Computed values

orthorhombic KNaS (Pnma, #62) by DFT-r2SCAN (remark: without LO-TO splitting) => highest zone-center phonon frequency 340 cm⁻¹
monoclinic TiB3N4 (Pm, #6) by GFN1-xTB (tight binding) (remark: without LO-TO splitting) => highest zone-center phonon frequency 1113 cm⁻¹
Co2HfSi2 (I4/mmm), -0.75% biaxial strain in the (100) plane by DFT-HSE06 (remark: without LO-TO splitting) => highest zone-center phonon frequency 547 cm⁻¹
ZrMo2O8 (Pmn21), -1% uniaxial strain along [010] by DFT-PBEsol (remark: without LO-TO splitting) => highest zone-center phonon frequency 999 cm⁻¹
monoclinic SrBi2O4 (C2/m, #12), with the lattice vectors of CaBi2O4 by DFT-PBEsol (remark: without LO-TO splitting) => highest zone-center phonon frequency 490 cm⁻¹
monoclinic Sr2GeO4 (P21/m, #11), under 2 GPa by DFT-r2SCAN (remark: without LO-TO splitting) => highest zone-center phonon frequency 757 cm⁻¹
AgPbCl3 (Pm) by DFT-PBEsol (remark: without LO-TO splitting) => highest zone-center phonon frequency 232 cm⁻¹
monoclinic SrSnHgO2Cl2 (Cm, #8) by DFT-PBEsol (remark: without LO-TO splitting) => highest zone-center phonon frequency 560 cm⁻¹
monoclinic Nb2V4N3 (C2, #5) by DFT-PBEsol (remark: without LO-TO splitting) => highest zone-center phonon frequency 719 cm⁻¹
hexagonal Gd2O3 (P-3m1), +2.25% shear strain between [1-100] and [0001] by DFT-PBEsol (remark: without LO-TO splitting) => highest zone-center phonon frequency 476 cm⁻¹ [measured: unstrained Gd2O3 (Ia-3): highest zone-centre phonon = 569 cm⁻¹ (powder, Raman)]
ZrTiNi (P4/nmm) by PET-OMat-S (machine-learned potential) (remark: without LO-TO splitting) => highest zone-center phonon frequency 284 cm⁻¹
cubic Sc3FeO (Pm-3m, #221), (111) plane strained biaxially by -0.5% by PET-OMat-S (machine-learned potential) (remark: without LO-TO splitting) => highest zone-center phonon frequency 447 cm⁻¹
orthorhombic Mg3MoP4 (Pmn21, #31), -0.5% [100] uniaxial strain by DFT-PBEsol (remark: without LO-TO splitting) => highest zone-center phonon frequency 424 cm⁻¹
Ti2NiAu (P4mm) by SevenNet-0 (machine-learned potential) (remark: without LO-TO splitting) => highest zone-center phonon frequency 259 cm⁻¹
cubic BaSrAuSb (F-43m, #216) by DFT-r2SCAN (remark: without LO-TO splitting) => highest zone-center phonon frequency 104 cm⁻¹
hexagonal HfWS2Te2 (P-6m2, #187) by r2SCAN+rVV10 (remark: without LO-TO splitting) => highest zone-center phonon frequency 377 cm⁻¹
CrB-type YGe, [010], [100] shear strain component = +3.6% by DFT-r2SCAN (remark: without LO-TO splitting) => highest zone-center phonon frequency 208 cm⁻¹
hexagonal ZrPtIn (P-62m, #189) by DFT-HSE06 (remark: without LO-TO splitting) => highest zone-center phonon frequency 212 cm⁻¹
GeSe (I4/mmm), at 2 GPa by rVV10 (remark: without LO-TO splitting) => highest zone-center phonon frequency 188 cm⁻¹ [measured: GeSe (gamma, hexagonal layered, P63mc) at ambient pressure: highest zone-centre phonon = 269 cm⁻¹ (Raman spectroscopy)]
rhombohedral InAl3PSb3 (R3m, #160) by optPBE-vdW (remark: without LO-TO splitting) => highest zone-center phonon frequency 404 cm⁻¹
cubic Ba2LuPO6 (Fm-3m, #225) by DFT-r2SCAN (remark: without LO-TO splitting) => highest zone-center phonon frequency 755 cm⁻¹
In2BiS (R-3m) by DFT-PBEsol (remark: without LO-TO splitting) => highest zone-center phonon frequency 129 cm⁻¹
orthorhombic Rb2Na2HfS4 (C222, #21) by PET-OMat-S (machine-learned potential) (remark: without LO-TO splitting) => highest zone-center phonon frequency 361 cm⁻¹
NiAs-type MgTe, (0001) plane strained biaxially by +1% by r2SCAN+D3(BJ)-ATM (remark: without LO-TO splitting) => highest zone-center phonon frequency 311 cm⁻¹